| Compound | Symmetry | System | Theory | Remark | Result | expt. |
|---|---|---|---|---|---|---|
| Cu2NaKTeSe | P3m1, trigonal | 1:1 superlattice | GGA-PBEsol | - | Debye temperature from elastic constants 246.2 K | - |
| rocksalt strontium oxide | Fm-3m, cubic | - | evGW0@PBEsol | - | theoretical bandgap energy 5.3 eV | band gap 6.0 eV (NaCl type, approximate) |
| hafnium diantimonide (HfSb2) | P4/nmm, tetragonal | - | PET-MAD-S 1.6 (machine-learned potential) | - | second-order elastic constant C44 34.42 GPa; ν (Hill average) 0.305; longitudinal sound velocity vl (polycrystalline) 3.860 km s⁻¹; S-wave velocity of the polycrystalline material 2.046 km s⁻¹; Debye temperature from elastic constants 235.3 K | - |
| GaNi3Te2 | - | two-dimensional (2D) nanosheet, bilayer, 180° twist, Te on top of Ni | LDA | - | work function 4.5 eV | - |
| Sc6SiGeS4 | Pmmm, orthorhombic | 1:1 superlattice | GGA-PBEsol | - | density of states N(E) averaged over approximately EF ± 0.4 eV 0.323 states/eV per atom | - |
| CuAgRbCsTe2 | P3m1, trigonal | 1:1 superlattice | LDA (VWN) | doubtful: the gap is so narrow that the bands may be inverted | effective mass of electrons 0.05 m_0 | - |
| CdMgTeSe | Cm, monoclinic | 4:4 superlattice | r²SCAN | - | density of states N(E) averaged over approximately EF ± 0.4 eV 0.080 states/eV per atom | - |
| Cr4Fe2AlGa | Pmmm | 1 + 1 superlattice | r²SCAN | - | average distance between Ga and its 14 nearest neighbours 2.618 Å | - |
| Ga2Zn2O5 | R3m, rhombohedral | - | MACE-MPA-0 (machine-learned potential) | - | K0 155 GPa | - |
| AuPtAg4 | P-3m1, trigonal | 4:4 superlattice | r²SCAN | - | volume per atom 17 Å^3/atom | - |
| GaZnPO | Pmc21, orthorhombic | - | r²SCAN | - | calculated density 4.834 g/cm^3; average nearest-neighbor distance 2.110 Å; unit-cell edge length a 3.611 Å; cell parameter along the b axis 5.945 Å; cell length c 5.828 Å; average distance between Ga and its 2 nearest neighbours 2.058 Å | - |
| SnAg3 | I4/mmm, tetragonal | - | PET-OMat-S (machine-learned potential) | - | formation energy 0.0 eV per atom | SnAg3 (Pmmn): formation enthalpy -18.76 kJ/mol (298.15 K, solid-state EMF at 327-427 K) |
| GeAsSe | C2/m, monoclinic | - | HSE06+D3(BJ) | doubtful: it includes the strain energy of another functional's geometry | formation energy -0.1 eV per atom | - |
| Cs3RbK2BiAs | P3m1 | 2 + 2 superlattice | HSE | - | formation energy -0.4 eV per atom | - |
| AlPd2Nb | P63/mmc, hexagonal | - | TPSS | - | density of states N(E) averaged over approximately EF ± 0.4 eV 0.623 states/eV per atom | - |
| ordered Mo1.5W1.5Si | R32, rhombohedral | 1:1 superlattice | HSE | - | theoretical bandgap energy 0.0 eV | - |
| Ta2Al3 | C2/m | - | GGA-PBEsol | - | density of states N(E) averaged over approximately EF ± 0.4 eV 0.439 states/eV per atom | - |
| Pt3Fe3Nb2 | Pmmm, orthorhombic | - | MACE-MPA-0 (machine-learned potential) | - | volume per atom 14 Å^3/atom | - |
| InNi2Pr | Pmma, orthorhombic | - | r²SCAN | - | magnetic moment per atom 0.5 Bohr magnetons per atom | - |
| GaAlSc2N4 | Pm, monoclinic | 2:2 superlattice | GGA-PBEsol | - | effective mass of electrons 0.33 m_0 | - |
| Sn2Ge2SPoTe2 | Cmm2, orthorhombic | 2:2 superlattice | GGA-PBEsol | - | theoretical bandgap energy 0.0 eV | - |
| Ni2MnHfLu | Pmmm, orthorhombic | 1:1 superlattice | GGA-PBEsol | - | density of states N(E) averaged over approximately EF ± 0.4 eV 1.012 states/eV per atom; spin polarization P close to the Fermi level -14.59 %; highest spin moment of any atom 2.771 Bohr magnetons | - |
| YSiGe | I-4m2 | 1 + 1 superlattice | HSE12s | - | density of states N(E) averaged over approximately EF ± 0.4 eV 0.313 states/eV per atom | - |
| CdBr2 | - | sheet, two layers, turned 180°, Br over Br | HSE06@PBE | - | ionisation energy 8.0 eV | - |